DFT results

compound & symmetry & case & method & remark & result & lab value \\
\hline
LiZrPdIn & F-43m & - & r²SCAN & - & Tr(κ_L)/3 at 300 K 9.935 W/m·K; isotropic average of the lattice thermal conductivity tensor at 300 K in the absence of isotopic disorder 10.52 W/m·K & - \\
AlBN2 & R3m, rhombohedral & uniaxial [0001] strain of +0.75% & PET-OMat-S (machine-learned potential) & - & Tr(κ_L)/3 at 300 K 32.75 W/m·K; lattice thermal conductivity κ_⊥ (normal to c) at 300 K 35.17 W/m·K; isotropic average of the lattice thermal conductivity tensor at 300 K in the absence of isotopic disorder 33.23 W/m·K & - \\
aluminium orthovanadate & Cmcm, orthorhombic & - & GGA-PBEsol & - & Tr(κ_L)/3 at 300 K 20.66 W/m·K; isotropic average of the lattice thermal conductivity tensor at 300 K in the absence of isotopic disorder 20.69 W/m·K & - \\
β-tellurium(VI) oxide & - & - & PET-OMAD-S (machine-learned potential) & - & Tr(κ_L)/3 at 300 K 43.47 W/m·K; lattice thermal conductivity κ_⊥ (normal to c) at 300 K 37.67 W/m·K; c-axis lattice thermal conductivity at 300 K 55.08 W/m·K; isotropic average of the lattice thermal conductivity tensor at 300 K in the absence of isotopic disorder 45.15 W/m·K & - \\
monoclinic HfO2 & P21/c & -2.4% uniaxial strain along [100] & PET-MAD-S 1.6 (machine-learned potential) & - & Tr(κ_L)/3 at 300 K 13.01 W/m·K; isotropic average of the lattice thermal conductivity tensor at 300 K in the absence of isotopic disorder 13.07 W/m·K & unstrained HfO2 (monoclinic, P21/c): thermal conductivity 1.67 W/(m K) (311 K) \\
zinc-blende aluminium nitride & - & uniaxial [111] strain of +0.75% & PET-OMat-S (machine-learned potential) & - & Tr(κ_L)/3 at 300 K 264.5 W/m·K; lattice thermal conductivity κ_⊥ (normal to c) at 300 K 266.6 W/m·K; c-axis lattice thermal conductivity at 300 K 260.3 W/m·K; isotropic average of the lattice thermal conductivity tensor at 300 K in the absence of isotopic disorder 264.9 W/m·K & unstrained AlN (P63mc): thermal conductivity 260 W/(m K) (substrate ceramic), thermal conductivity 170 W/(m K) (packaging ceramic); unstrained AlN (wurtzite, P63mc): thermal conductivity 260 W/(m K) \\
ordered GaAs0.5P0.5 & P-4m2, tetragonal & superlattice with 3/3 periodicity & GGA-PBEsol & - & Tr(κ_L)/3 at 300 K 28.22 W/m·K; lattice thermal conductivity κ_⊥ (normal to c) at 300 K 31.73 W/m·K; c-axis lattice thermal conductivity at 300 K 21.20 W/m·K; isotropic average of the lattice thermal conductivity tensor at 300 K in the absence of isotopic disorder 28.89 W/m·K & GaAs0.5P0.5 (alloy, F-43m): thermal conductivity 0.14 W/(cm K), or 14 W/(m K) (polycrystal, 273 K, Te-, Se- or Si-doped, n = 2-4e18 cm-3) \\
hawleyite (cadmium monosulfide) & - & -0.5% biaxial strain parallel to (110) & PET-OMat-S (machine-learned potential) & - & Tr(κ_L)/3 at 300 K 17.63 W/m·K; isotropic average of the lattice thermal conductivity tensor at 300 K in the absence of isotopic disorder 18.57 W/m·K & unstrained CdS (P63mc): thermal conductivity 20 W/(m K) (300 K, approximate) \\
4H-ZnS & P63mc & at 7.5 GPa & r²SCAN & - & Tr(κ_L)/3 at 300 K 31.75 W/m·K; lattice thermal conductivity κ_⊥ (normal to c) at 300 K 33.34 W/m·K; c-axis lattice thermal conductivity at 300 K 28.57 W/m·K; isotropic average of the lattice thermal conductivity tensor at 300 K in the absence of isotopic disorder 36.91 W/m·K & ZnS (F-43m) at ambient pressure: thermal conductivity 27 W/(m K) (m-ZnS grade); ZnS (wurtzite, P63mc) at ambient pressure: thermal conductivity 27 W/(m K) (in the basal plane) \\
CdHg2S2Se & Cmc21 & - & GGA-PBEsol & doubtful & Tr(κ_L)/3 at 300 K 1.080 W/m·K; isotropic average of the lattice thermal conductivity tensor at 300 K in the absence of isotopic disorder 1.085 W/m·K & - \\
fluorite thorium(IV) oxide & - & - & PET-MAD-S 1.6+D3(BJ) (machine-learned potential) & - & Tr(κ_L)/3 at 300 K 13.91 W/m·K; isotropic average of the lattice thermal conductivity tensor at 300 K in the absence of isotopic disorder 13.92 W/m·K & thermal conductivity 13 W/(m K) (300 K) \\
BaZnO2 & Cmcm & - & PET-OMAD-S (machine-learned potential) & - & Tr(κ_L)/3 at 300 K 3.807 W/m·K; isotropic average of the lattice thermal conductivity tensor at 300 K in the absence of isotopic disorder 3.827 W/m·K & - \\
beryllium telluride & F-43m, cubic & - & r²SCAN & - & Tr(κ_L)/3 at 300 K 78.70 W/m·K; isotropic average of the lattice thermal conductivity tensor at 300 K in the absence of isotopic disorder 159.9 W/m·K & - \\
fluorite cadmium difluoride & Fm-3m, cubic & uniaxial [111] strain of -0.75% & r²SCAN & doubtful: two programs disagree under PBEsol & Tr(κ_L)/3 at 300 K 5.143 W/m·K; lattice thermal conductivity κ_⊥ (normal to c) at 300 K 5.058 W/m·K; c-axis lattice thermal conductivity at 300 K 5.314 W/m·K; isotropic average of the lattice thermal conductivity tensor at 300 K in the absence of isotopic disorder 5.162 W/m·K & unstrained CdF2 (Fm-3m): thermal conductivity 4.3 W/(m K) (300 K), thermal conductivity 4.4 W/(m K) (300 K, steady-state longitudinal heat flow) \\
2H-stannic sulfide & - & - & PET-MAD-S 1.6+D3(BJ) (machine-learned potential) & - & Tr(κ_L)/3 at 300 K 10.49 W/m·K; lattice thermal conductivity κ_⊥ (normal to c) at 300 K 14.76 W/m·K; c-axis lattice thermal conductivity at 300 K 1.949 W/m·K; isotropic average of the lattice thermal conductivity tensor at 300 K in the absence of isotopic disorder 10.73 W/m·K & SnS2 (P-3m1): thermal conductivity 3.45 W/(m K) (nanostructure, 16 nm, in the basal plane, 295 K, microfabricated thermoelectric measurement platform) \\
pyrite-type zinc disulfide & - & - & PET-OMat-S (machine-learned potential) & - & Tr(κ_L)/3 at 300 K 2.157 W/m·K; isotropic average of the lattice thermal conductivity tensor at 300 K in the absence of isotopic disorder 2.166 W/m·K & - \\